Simulation summary

crystal & symmetry & system & observed & functional & remark & result \\
\hline
CdHg$_{2}$ZnTe$_{4}$ & #82 & +0.8% (001) biaxial strain & - & DFT-PBEsol & - & mean atomic volume 32.9 A^3/atom \\
Co$_{3}$Pt$_{5}$ & #123 & - & - & DFT-PBEsol & - & ΔE$_{f}$ -0.09 eV per atom \\
CO2 & P42/mnm & at 1.5 GPa & CO2 (Pa-3) at ambient pressure: volume 14.82 Å³/atom (150 K, diffraction) & rVV10 & - & mean atomic volume 12.6 A^3/atom \\
TiNiZn5 & P4/mmm & +0.8% biaxial strain in the (001) plane & - & DFT-PBEsol & doubtful & strain energy per atom 0.382 meV per atom \\
PtCo$_{2}$ & #227 & - & - & PBEsol+SOC & - & net magnetic moment μ 1.28 μ_B/atom \\
Mn$_{2}$Fe$_{3}$Al$_{4}$ & #164 & at 12 GPa & - & DFT-PBEsol & - & near-Fermi-level density of states (DOS, window half-width ≈ 0.2 eV) 0.839 states/eV per atom; spin polarization near the Fermi level -24.18 %; highest spin magnetic moment among all atomic sites 1.528 Bohr magnetons \\
NiIrPt4Al8 & P2/m & - & - & DFT-PBEsol & - & computed band gap 0.00 eV \\
Zr$_{4}$Fe$_{2}$Pt$_{2}$SbAs$_{3}$ & #5 & -3% (100) biaxial strain & - & DFT-HSE06 & - & computed band gap 1.57 eV \\
MgBeZn$_{2}$Se$_{4}$ & #40 & - & - & DFT-PBEsol & - & CBM effective mass 0.14 m_0 \\
Co$_{4}$NiCu$_{3}$ & #166 & at 2.5 GPa & - & EAM (force field) & - & mean atomic volume 11.2 A^3/atom \\
BeCu$_{2}$ZrS$_{4}$ & #1 & - & - & mBEEF & doubtful: it includes the strain energy of another functional's geometry & ΔE$_{f}$ -0.95 eV per atom \\
Y$_{4}$PdPtN$_{4}$ & #65 & at the lattice parameters of La$_{4}$PdPtN$_{4}$ & - & DFT-r2SCAN & - & average distance from each atom to its closest neighbor 2.176 Å; avg. NN distance at the Y site (5 neighbors) 2.563 Å \\
Ti$_{2}$HfS$_{4}$Se$_{2}$ & #8 & - & - & r2SCAN+D3(BJ) & - & mean atomic volume 21.1 A^3/atom \\
Mn$_{5}$Si$_{2}$Al & #139 & - & - & DFT-PBEsol & - & ΔE$_{f}$ -0.32 eV per atom \\
In$_{2}$Al$_{2}$As$_{3}$Sb & #160 & - & - & LAK & - & computed minimum vertical band gap 0.259 eV \\
IrMn$_{7}$ & #225 & - & - & OFR2 & doubtful & mean atomic volume 11.3 A^3/atom \\
PAt$_{3}$ & #148 & - & - & rev-vdW-DF2 & - & computed band gap 1.30 eV \\
Sc4FeAl3 & P4/mmm & +1.6% biaxial strain in the (001) plane & - & DFT (LDA) & - & computed band gap 0.00 eV \\
InAlNAs & #25 & - & - & DFT-PBEsol & - & near-Fermi-level density of states (DOS, window half-width ≈ 0.2 eV) 0.230 states/eV per atom; Fermi-surface average of v$_{F}$ 7.301 10⁵ m/s \\
CrAu$_{2}$Ni & #119 & at the lattice parameters of CrPt$_{2}$Ni & - & DFT-PBEsol & - & near-Fermi-level density of states (DOS, window half-width ≈ 0.4 eV) 0.791 states/eV per atom; highest spin magnetic moment among all atomic sites 2.945 Bohr magnetons \\
Sr3Ge2O7 & I4/mmm & +3% uniaxial strain along [110], other dimensions held & - & rigid-ion Morse (force field) & - & strain energy per atom 9.544 meV per atom; applied uniaxial stress (σ > 0 for tension) 7.921 GPa \\
Ti3Mo3CN2 & P31m & on the lattice of Zr3Ti3CN2 & - & DFT-HSE06 & - & near-Fermi-level density of states (DOS, window half-width ≈ 0.2 eV) 0.334 states/eV per atom \\
Ca$_{4}$Bi$_{2}$O & #139 & uniaxial [100] strain of +1% & - & DFT-r2SCAN & - & mean atomic volume 26.7 A^3/atom \\
Np$_{2}$Te$_{5}$ & #137 & uniaxial [110] strain of +1.5% & - & r2SCAN+SOC & - & near-Fermi-level density of states (DOS, window half-width ≈ 0.4 eV) 0.758 states/eV per atom; highest spin magnetic moment among all atomic sites 3.373 Bohr magnetons; largest magnitude of the atomic orbital moment μ$_{L}$ 1.487 Bohr magnetons \\
Fe$_{5}$RhNi$_{2}$ & #139 & - & - & MACE-MPA-0 (machine-learned potential) & - & elastic stiffness constant C$_{44}$ 97.18 GPa; VRH Poisson's ratio 0.339; v$_{L}$ (polycrystal) 5.218 km s⁻¹; polycrystalline shear wave velocity 2.576 km s⁻¹; Debye characteristic temperature from elastic data 375.1 K \\
CaZnPH & P63mc & - & - & SevenNet-l3i5 (machine-learned potential) & - & lowest zone-centre optic mode frequency (negative when imaginary) 76.32 cm^-1 \\
GaAl2Bi3 & P3m1 & - & - & DFT-r2SCAN & - & mean atomic volume 32.2 A^3/atom \\
Ti$_{2}$ScN & #194 & at the lattice parameters of Zr$_{2}$ScN & - & DFT-PBEsol & - & average distance from each atom to its closest neighbor 2.422 Å; avg. NN distance at the Ti site (3 neighbors) 2.149 Å \\
KTlI$_{2}$ & #166 & at 2 GPa & - & DFT-PBEsol & - & computed minimum vertical band gap 2.712 eV \\
ReVW2S8 & Imm2 & - & - & rev-vdW-DF2 & - & directionally averaged hole effective mass (harmonic mean) 0.820 m_0 \\
FrTlMnF$_{5}$ & #47 & - & - & DFT-HSE06 & - & ΔE$_{f}$ -2.59 eV per atom \\
Nb3Ni4 & I4/mmm & +0.75% biaxial strain in the (110) plane & - & DFT-PBEsol & - & mean atomic volume 13.7 A^3/atom \\